Computed values

At the HSE03 level, SrH2PbO2Br2 (space group Cm) shows a cell volume per atom of 20.0 Å³/atom.
According to BEEF-vdW, RbIn4 (space group I4/mmm) has a cell volume per atom of 34.9 Å³/atom.
At the r²SCAN+SOC level, SrMgHfPt2 (space group I-4m2) shows a cell volume per atom of 22.3 Å³/atom.
According to r²SCAN+rVV10, SiSe2 (space group P6_3mc) has a cell volume per atom of 21.7 Å³/atom. When SiSe2 (Ibam) is measured, the volume is 28.28 Å³/atom (diffraction).
According to AM05, ordered CdS0.25Se0.5Te0.25 (space group R3m) has a cell volume per atom of 29.1 Å³/atom.
At the DFT-r2SCAN level, ordered LiHgP0.5Sb0.5 (space group R3m) (-0.5% [1-100] uniaxial strain) shows a cell volume per atom of 21.9 Å³/atom.
According to DFT-PBEsol, Ba2AgCu2 (space group R-3m) has a cell volume per atom of 32.1 Å³/atom.
At the DFT-r2SCAN level, Ba2Zn2Sb2O (space group P63/mmc) shows a cell volume per atom of 26.5 Å³/atom.
According to mBEEF, Cs2PtCl6 (space group Fm-3m) has a cell volume per atom of 32.3 Å³/atom. Experiment gives it a volume of 29.41 Å³/atom (diffraction).
At the PET-OMAD-S (machine-learned potential) level, Li6BiSb (space group P4/mmm) shows a cell volume per atom of 17.7 Å³/atom.
According to bond-order (force field), wurtzite CdTe has a cell volume per atom of 34.1 Å³/atom. In experiments on CdTe (F-43m), the volume is 34.01 Å³/atom (diffraction).
At the PET-OMAD-S+D3(BJ) (machine-learned potential) level, Bi7AsS12 (space group Pm) shows a cell volume per atom of 22.6 Å³/atom.
According to DFT-r2SCAN, CaLa2Cu (space group P4/mmm) has a cell volume per atom of 33.1 Å³/atom.
At the optB86b-vdW level, Sb2Se2Te (space group R3m) shows a cell volume per atom of 28.8 Å³/atom. Experiment gives it a volume of 28.79 Å³/atom (diffraction).
According to DFT (LDA), PbCdSn2Te4 (space group P2/m) has a cell volume per atom of 29.9 Å³/atom.
According to DFT-r2SCAN, RbHS (space group R3m) (at 3 GPa) has a cell volume per atom of 22.2 Å³/atom.
According to PET-MAD-S 1.6 (machine-learned potential), Mg2Pt3Zn3 (space group Amm2) has a cell volume per atom of 15.4 Å³/atom.
According to r²SCAN+rVV10, Rh2NiIn4 (space group I4/mmm) has a cell volume per atom of 17.8 Å³/atom.
At the DFT-PBEsol level, TaNiGe (space group P-6m2) shows a cell volume per atom of 13.9 Å³/atom.
According to TM, ZrTi2Ru (space group P4/mmm) has a cell volume per atom of 17.0 Å³/atom.
At the HISS level, B6Ge (space group R-3m) shows a cell volume per atom of 9.4 Å³/atom.
At the DFT-r2SCAN level, ordered HgS0.75Se0.25 (space group Pmn2_1) shows a cell volume per atom of 26.9 Å³/atom.
At the HISS level, CrCoPd2 (space group P4/mmm) (remark: doubtful: it relaxed to a cell whose proportions differ from the given one's by over 8%) shows a cell volume per atom of 14.9 Å³/atom.
According to DFT-PBEsol, MgPtCu2 (space group P4/mmm) has a cell volume per atom of 13.4 Å³/atom.
At the rVV10 level, Pb2TeBr2 (space group R-3m) shows a cell volume per atom of 35.6 Å³/atom.
At the r²SCAN+rVV10 level, ordered Cd0.5Hg0.5S0.5Te0.5 (space group Pmm2) ((001) in-plane biaxial strain of +1.6%) shows a cell volume per atom of 29.8 Å³/atom.
At the DFT-r2SCAN level, YO2 (space group Immm) shows a cell volume per atom of 13.5 Å³/atom. When YO2 (P21/c) is measured, the volume is 17.16 Å³/atom (diffraction).
At the PET-OMat-S (machine-learned potential) level, Fe2Co2PtNi (space group P4/mmm) shows a cell volume per atom of 12.1 Å³/atom.
At the HSE06+D3 level, CaMgVI6 (space group P312) ((0001) in-plane biaxial strain of -1%) shows a cell volume per atom of 36.5 Å³/atom.
According to DFT (LDA), Mg3Ir2RhAl3 (space group P-62m) has a cell volume per atom of 15.0 Å³/atom.
At the DFT-PBEsol level, MgScNi4 (space group F-43m) shows a cell volume per atom of 12.9 Å³/atom.
At the DFT-PBEsol level, PtNiGeSi (space group Pmm2) (at 5 GPa) shows a cell volume per atom of 13.3 Å³/atom.